Calculated properties

[HSE06] B2 CsI: calculated smallest direct gap = 4.875 eV [observed: band gap = 6.1 eV (300 K, Tl-activated scintillator)]
[r²SCAN+D3(BJ)-ATM+SOC] RbAg2RhF6 [R-3], +1.6% biaxial strain in the (11-20) plane, other dimensions held: calculated smallest direct gap = 2.150 eV
[DD-PBE0] K2SrSnS4 [I-42m, no. 121], -3% biaxial strain in the (001) plane: calculated smallest direct gap = 4.042 eV
[HSE06] ZnSiO3 ilmenite, -1.5% uniaxial strain along [1-100]: calculated smallest direct gap = 6.159 eV, energy relative to the unstrained cell = 2.272 meV/atom, uniaxial stress, positive in tension = -5.368 GPa
[HSE06] Cu2TlAlS3Se [P1, no. 1]: calculated smallest direct gap = 1.178 eV, hole mass (harmonic mean over directions) = 0.394 m_e
[GW (G0W0 from r²SCAN)] Pb5Hg2S6Se [Imm2]: calculated smallest direct gap = 1.349 eV
[GLLB-SC] Cd2SSe [R3m], -1.5% biaxial strain in the (0001) plane: calculated smallest direct gap = 1.577 eV
[HISS] KInC2O6 [R-3], +1.6% biaxial strain in the (0001) plane, other dimensions held: calculated smallest direct gap = 7.027 eV, energy relative to the unstrained cell = 3.548 meV/atom, mean in-plane stress, positive in tension = 2.685 GPa
[LDA] Ga2SeS [R3m, no. 160]: calculated smallest direct gap = 1.101 eV
[AM05] Ga3Al2P3As2 [R3m, no. 160]: calculated smallest direct gap = 1.278 eV
[vdW-DF] Al2BP2As [I-4m2, no. 119], -0.8% biaxial strain in the (001) plane: calculated smallest direct gap = 1.063 eV
[HSE06] TlRbSe [F-43m, no. 216], on the lattice of CsRbSe: calculated smallest direct gap = 2.348 eV
[PBEsol] AlN [P42/mnm]: calculated smallest direct gap = 3.755 eV [observed: AlN (F-43m): smallest direct gap = 5.93 eV (film, spectroscopic ellipsometry)]
[HSEsol] CsAuS2 [P4/mbm, no. 127]: calculated smallest direct gap = 2.441 eV
[WC] BaB2PbO6 [R-3, no. 148]: calculated smallest direct gap = 2.570 eV
[PBEsol] Al3P2Sb [I-4m2], +2% uniaxial strain along [001]: calculated smallest direct gap = 1.121 eV
[AM05] Sn3SiO8 [R-3, no. 148]: calculated smallest direct gap = 1.286 eV
[QSGW] 4H-Ge, -1.6% uniaxial strain along [11-20] (remark: doubtful): calculated smallest direct gap = 0.871 eV
[HSE06] Mg2TiO4 [P-3m1, no. 164], +3% shear strain between [1-100] and [0001]: calculated smallest direct gap = 6.046 eV
[HSE06] Ag2MgHgF6 [R-3]: calculated smallest direct gap = 3.009 eV
[AK13] InBNAs [Amm2, no. 38]: calculated smallest direct gap = 1.835 eV
[TASK] In3Ga4NAs6 [Cm, no. 8]: calculated smallest direct gap = 0.218 eV
[revPBE0] MgZn2In2Se6 [P1, no. 1], +2% biaxial strain in the (100) plane, other dimensions held: calculated smallest direct gap = 2.626 eV
[HSE06] KHClI [Pm, no. 6], at 8 GPa: calculated smallest direct gap = 4.428 eV
[PBE0-1/3+SOC] Cd3Se2Te [C2, no. 5], on the lattice of Hg3Se2Te: calculated smallest direct gap = 1.685 eV
[PBEsol] Ba3O2Se [P-3m1, no. 164], on the lattice of Ba3O2S: calculated smallest direct gap = 1.572 eV
[LDA] HfSe2 [R-3m, no. 166], at 1 GPa (remark: doubtful: the gap is so narrow that the bands may be crossed or inverted): calculated smallest direct gap = 1.256 eV [observed: HfSe2 (1T, P-3m1) at ambient pressure: smallest direct gap = 2.02 eV (reflectivity)]
[PBEsol] BaLaS2F [P4/nmm, no. 129], -0.5% biaxial strain in the (100) plane: calculated smallest direct gap = 0.313 eV
[sX-LDA] Al5Sb3Te3 [Pmm2, no. 25]: calculated smallest direct gap = 1.164 eV
[BLYP] CsPN2 [Fd-3m, no. 227]: calculated smallest direct gap = 2.911 eV
[B3LYP] B5PAsSb3 [R3m, no. 160], +1.5% biaxial strain in the (10-10) plane, other dimensions held: calculated smallest direct gap = 2.174 eV
[r2SCAN] Pb3P4 [P-43m]: calculated smallest direct gap = 0.244 eV